DFT results

We ran DFT (r2SCAN) on monoclinic Rb<sub>2</sub>Au<sub>2</sub>I<sub>5</sub>Cl in Cm ((100) biaxial strain, ε = -1%) and found that its lattice constant a is 13.46 Å, its lattice constant b is 7.954 Å, its lattice constant c is 8.542 Å, its density is 5.228 g/cm³, its mean distance to the nearest neighbour is 2.769 Å and its shortest distance from Cl to its first shell of neighbours is 2.337 Å.
We ran r²SCAN+rVV10 on monoclinic WMo<sub>3</sub>S<sub>8</sub> in Pm and found that its calculated band gap is 0.00 eV.
We ran DFT-PBEsol on orthorhombic HfTiO<sub>4</sub> in Pmn2<sub>1</sub> and found that its longest distance from Hf to its first shell of neighbours is 2.079 Å.
When orthorhombic Co<sub>3</sub>NiSi<sub>8</sub> in Cmmm ((001) in-plane biaxial strain of -4.5%, no out-of-plane cell relaxation) is calculated with DFT-PBEsol, the mean distance to the nearest neighbour is 2.212 Å, the shortest distance from Co to its first shell of neighbours is 2.207 Å and the longest distance from Co to its first shell of neighbours is 2.250 Å.
When monoclinic WTiV<sub>2</sub>O<sub>8</sub> in P2/m (at p = 2 GPa) is calculated with DFT-PBEsol, the density of states within about 0.4 eV of the Fermi level is 0.452 states/eV per atom, the spin polarisation near the Fermi level is 78.39 % and the largest spin moment on one atom is 1.560 μB.
We ran revPBE on WZ GaAs (-0.75% uniaxial deformation along [11-20]) (remark: without LO-TO splitting) and found that its highest zone-center phonon frequency is 251 cm⁻¹. When GaAs (P63mc) is measured, the highest zone-centre phonon is 267 cm⁻¹ (nanostructure, Raman scattering at room temperature).
We ran PBE+D3(BJ) on GeBiSbSe4 in R3m and found that its formation energy is -0.09 eV per atom.
When ZnTe (uniaxial [001] strain of +1.6%, laterally clamped) is calculated with DFT-PBE (remark: without LO-TO splitting), the highest zone-center phonon frequency is 164 cm⁻¹. Experiment gives unstrained ZnTe (zinc blende, F-43m) a highest zone-centre phonon of 177 cm⁻¹ (single crystal, 300 K, off-resonance Raman).
When InGaSSe in R3m is calculated with PBE+D3 (remark: without LO-TO splitting), the highest zone-center phonon frequency is 293 cm⁻¹.
We ran DFT-PBEsol on CaBe2Ge2-type SrPt<sub>2</sub>As<sub>2</sub> (+0.75% uniaxial deformation along [100]) and found that its calculated band gap is 0.00 eV. In experiments on unstrained SrPt2As2 (CaBe2Ge2 type, P4/nmm), the band gap is 0 eV (a metal, no gap).
When monoclinic HfPtS<sub>2</sub>Se<sub>2</sub> in P2/m is calculated with hybrid DFT (HSE06), the calculated smallest direct gap is 1.523 eV.
We ran DFT-PBEsol on rhombohedral VNbCSi in R3m and found that its formation energy is -0.47 eV per atom.
We ran rVV10+U on YTiAl2O6 in I-42m and found that its net magnetic moment is 0.10 μB per atom.
We ran SevenNet-l3i5 (machine-learned potential) on MoWO5 in I4mm and found that its lowest optical phonon at the zone centre (negative if imaginary) is -130.2 cm⁻¹.
We ran DFT-PBE on rhombohedral Sb in R-3m (at p = 1.5 GPa) and found that its volume is 31.1 Å³ per atom. Experimentally, Sb (R-3m) at ambient pressure has a volume of 29.99 Å³/atom (78 K, diffraction).
We ran optB88-vdW on Si2CGe in P-4m2 and found that its density of states within about 0.2 eV of the Fermi level is 0.044 states/eV per atom.